Crystal	Symmetry	System	Functional	Result	experiment
triclinic Ag3FS	No. 2	-	HSE06	theoretical least direct gap 0.89 eV	-
monoclinic Al2In2Pd7Pt	No. 6	(210) surface	r2SCAN	surface energy 1.36 J/m²	-
tetragonal AuCsIn4	No. 129	-	r2SCAN+rVV10	net moment 0.00 μB per atom	-
YBiAlRhO6	P-1	-	HSE06	theoretical least direct gap 3.38 eV; theoretical band gap with spin-orbit coupling 2.98 eV	-
fergusonite LaNbO4	C2/c	-	r2SCAN, of the electrons alone, at long wavelengths	birefringence 0.096; refractive index 2.103	refractive index 2.187 (fergusonite, single crystal, greatest principal value)
monoclinic AsKPtS2	No. 4	(001) surface, against: InP	band alignment in G0W0 (on r2SCAN's bands)	ionisation energy by G0W0 5.19 eV; electron affinity by G0W0 2.43 eV; barrier for electrons from InP by G0W0 at the most stable face 2.11 eV; barrier for holes from InP by G0W0 at the most stable face -0.79 eV; limiting barrier from InP by G0W0 -0.79 eV	-
orthorhombic Al3GaN4	No. 31	-	HSE06	theoretical least direct gap 5.00 eV	Al0.75Ga0.25N (alloy, wurtzite, P63mc): band gap 5.25 eV (film, 300 K, deep-UV photoluminescence)
trigonal AgAs4Ca2Mg3	No. 164	-	r2SCAN	energy of formation -0.93 eV per atom	-